Simulation summary

At the DFT-PBEsol level, Au (I4/mmm) shows an atomic volume of 17.1 Å3/atom. In experiments on Au (Fm-3m), the volume is 16.88 Å³/atom (293 K, diffraction).

According to PET-OMat-S+D3(BJ) (machine-learned potential), Zn4P2IBr (P3m1) (1 + 1 superlattice) has an atomic volume of 24.3 Å3/atom.

According to SevenNet-l3i5 (machine-learned potential), Li2SrTaNbO7 (I4mm) (1 + 1 superlattice) has an atomic volume of 12.3 Å3/atom.

At the SevenNet-l3i5 (machine-learned potential) level, LaScAl2O6 (P4/mmm) (2 + 2 superlattice) shows an atomic volume of 10.4 Å3/atom.

According to WC, HfTiCN (Pm) (2 + 2 superlattice) has an atomic volume of 10.9 Å3/atom.

According to MACE-MPA-0+D3(BJ) (machine-learned potential), CuAgIn2S4 (P-4m2) (1 + 1 superlattice) has an atomic volume of 22.7 Å3/atom.

According to MACE-MPA-0 (machine-learned potential), SiSn (P-6m2) has an atomic volume of 27.6 Å3/atom.

At the DFT-PBE level, B4N2AsP (R3m) (2 + 2 superlattice) shows an atomic volume of 9.4 Å3/atom.

At the r2SCAN+D3(BJ) level, Hf2S2TeSe (Cm) (1 + 1 superlattice) shows an atomic volume of 25.6 Å3/atom.

At the DFT-PBE level, RuPd (P-3m1) (3 + 3 superlattice) shows an atomic volume of 14.5 Å3/atom.

At the PET-OMat-S (machine-learned potential) level, Ta2CN (P-62m) (2 + 2 superlattice) shows an atomic volume of 11.9 Å3/atom.

According to DFT-PBEsol, Cd2MgZnTe4 (P2221) (2 + 2 superlattice) has an atomic volume of 32.3 Å3/atom.

At the DFT (LDA) level, KGeSb (P63mc) shows an atomic volume of 30.3 Å3/atom.

At the DFT-PBEsol level, MnP-type PdGe (Pnma) shows an atomic volume of 15.8 Å3/atom. When PdGe (Pnma) is measured, the volume is 15.75 Å³/atom (diffraction).

According to PET-MAD-S 1.6 (machine-learned potential), ZnSnSb2 (I-42d) has an atomic volume of 31.4 Å3/atom.

At the PET-OMat-S (machine-learned potential) level, LiCuClBr (Pm) (1 + 1 superlattice) shows an atomic volume of 22.1 Å3/atom.

According to DFT-PBE, ZrTiGe2 (Pmma) has an atomic volume of 18.1 Å3/atom.

At the DFT-r2SCAN level, SrCaN (P2/m) (1 + 1 superlattice) shows an atomic volume of 27.0 Å3/atom.

At the DFT-PBEsol level, GaP shows an atomic volume of 20.6 Å3/atom. When GaP (F-43m) is measured, the volume is 20.24 Å³/atom (diffraction).

According to MACE-MPA-0 (machine-learned potential), MgAu3 (P63/mmc) has an atomic volume of 17.9 Å3/atom. As measured, MgAu3 (Cmcm) has a volume of 16.92 Å³/atom (diffraction).

At the MACE-MPA-0 (machine-learned potential) level, HfTiMo2CN3 (P3m1) (2 + 2 superlattice) shows an atomic volume of 10.7 Å3/atom.

At the DFT (LDA) level, cubic perovskite CsCdF3 (Pm-3m) shows an atomic volume of 17.2 Å3/atom.

At the DFT-PBEsol level, SbAlNAs (P3m1) shows an atomic volume of 20.1 Å3/atom.

At the MACE-MPA-0 (machine-learned potential) level, HfTiN2 (C2/m) shows an atomic volume of 10.8 Å3/atom.

At the DFT-PBE level, Al2SbAs (P-4m2) (2 + 2 superlattice) shows an atomic volume of 26.8 Å3/atom.

At the PET-OMAD-S (machine-learned potential) level, In2Al2As2BiSb (Pmm2) (2 + 2 superlattice) shows an atomic volume of 29.1 Å3/atom.

At the DFT-PBE level, BiSb (P2/m) (1 + 1 superlattice) shows an atomic volume of 34.6 Å3/atom.

According to DFT-r2SCAN, face-centered cubic Tc has an atomic volume of 14.2 Å3/atom. In experiments on Tc (P63/mmc), the volume is 14.30 Å³/atom (diffraction).

At the DFT-PBEsol level, Al3Ga3P2As2Sb2 (Pc) (2 + 2 superlattice) shows an atomic volume of 23.8 Å3/atom.

At the SevenNet-l3i5 (machine-learned potential) level, Hf2SiGeO8 (Cmmm) (1 + 1 superlattice) shows an atomic volume of 10.8 Å3/atom.

According to SevenNet-l3i5 (machine-learned potential), cubic perovskite LaAlO3 has an atomic volume of 11.1 Å3/atom. When LaAlO3 (Pm-3m) is measured, the volume is 11.08 Å³/atom (diffraction).

According to DFT-PBEsol, TaWMo4 (Cmme) (2 + 2 superlattice) has an atomic volume of 15.7 Å3/atom.